Computed values

Compound, Space group, Case, Functional, Remark, Result, observed
HfGeSi4N8, I-4, -, PBE, -, theoretical smallest valence-to-conduction band gap at the same k-point 2.391 eV, -
2H-CuGaO2, -, "biaxially strained by +1% in the (11-20) plane, cell otherwise fixed", LDA, -, mean NN distance 1.877 Å; d_min(Ga–first shell) 1.983 Å; longest Ga bond length in the first coordination shell 1.994 Å, -
AlGa2N3, P3m1, -, MACE-MPA-0 (machine-learned potential), -, V/N 11.3 Å3/atom, -
rutile-type IrO2, -, "biaxially strained by +2% in the (110) plane, cell otherwise fixed", PBEsol, -, average DOS within approximately ±0.2 eV of the Fermi level 0.514 states/eV per atom; strain-induced change in total energy 19.83 meV per atom; mean in-plane normal stress in the tension-positive convention 14.63 GPa, -
GeSiO4, Cmmm, -, r²SCAN, -, static k value 11.8, -
wurtzite ZnTe, P6_3mc, -, PBEsol, doubtful, average electronic part of the relative permittivity 8.797; directionally averaged long-wavelength refractive index 2.966, "ZnTe (F-43m): electronic permittivity = 7.4, refractive index = 3.1 (single crystal, at 590 nm)"
CuAu-ordered GaAlN2, P-4m2, +1.5% uniaxial strain along [001], PBE, -, average strain perpendicular to the loading direction -0.500 %, -
Ge2Si3O10, C2, +1% isotropic strain within the (001) plane, PBE, -, V/N 22.4 Å3/atom, -
InAg7O4, C2/m, +1.5% isotropic strain within the (001) plane, PBEsol, -, longest O bond length in the first coordination shell 2.284 Å; strain perpendicular to the (001) plane -2.666 %, -
h-BN, P63/mmc, +1% biaxial strain in the (0001) plane, HSE06@PBE, -, theoretical VBM–CBM gap 4.73 eV, "unstrained BN (hexagonal, P63/mmc): band gap = 6.4 eV (approximate)"
WMoS4, -, "freestanding sheet, -0.75% in-plane biaxial strain", PBEsol, -, strain-induced change in total energy 1.997 meV per atom; avg. in-plane σ2D (tension > 0) -1.385 N/m, -
Sc2AlGaO6, R3, -, LDA, doubtful: it includes the strain energy of another functional's geometry, ΔHf -3.30 eV per atom, -
Rb2KInF6, Fm-3m, -, r²SCAN, -, theoretical smallest valence-to-conduction band gap at the same k-point 6.388 eV, -
YScGa6N8, C2/m, -, r²SCAN+D3(BJ)-ATM, doubtful: the gap is so narrow that the bands may be inverted, orientationally averaged effective hole mass (harmonic average) 0.352 m_e, -
SiO2, C2, -, HSE06@PBE, -, theoretical smallest valence-to-conduction band gap at the same k-point 7.543 eV, "SiO2 (P42/mnm): optical gap = 8.75 eV (single crystal, 290 K, optical absorption threshold)"
Mg6S5Se, P3m1, -, LDA, -, mass per unit volume 2.378 g/cm3; mean NN distance 2.430 Å; cell length a 3.995 Å; lattice constant c 19.45 Å; Mg-site bond length averaged over the 4 nearest neighbours 2.442 Å, -
InGaAsSb, Pmm2, -, rev-vdW-DF2, without LO-TO splitting, top zone-centre optical mode 232 1/cm, -
MgCd2Te3, Cmc21, -, r²SCAN, -, V/N 34.8 Å3/atom, -
In3Ga2P2As3, R3m, -, r²SCAN, -, cell length a 4.137 Å; lattice constant c 50.78 Å; mass per unit volume 5.101 g/cm3; mean NN distance 2.491 Å, -
TlCu2TaS4, Ama2, -1.2% isotropic strain within the (001) plane, PBEsol, -, theoretical smallest valence-to-conduction band gap at the same k-point 1.508 eV, -
HfZrW2Cr2, Imm2, +1.6% uniaxial strain parallel to [010], PBE, -, average DOS within approximately ±0.2 eV of the Fermi level 0.529 states/eV per atom, -
PbAl2TiO6, P-3m1, -, PBE+D3(BJ), -, theoretical VBM–CBM gap 0.00 eV, -
Mg2TiSiO6, R3, "+2.4% uniaxial strain along [11-20], other dimensions held", PET-OMat-S (machine-learned potential), -, strain-induced change in total energy 5.839 meV per atom; longitudinal stress in uniaxial tension (+) or compression (−) 7.914 GPa, -
Co3Pt3Al2, Fmmm, no spin, PBEsol, -, average DOS within approximately ±0.4 eV of the Fermi level 1.268 states/eV per atom; energy relative to the ferromagnetically initialized state 68.14 meV per Co atom, -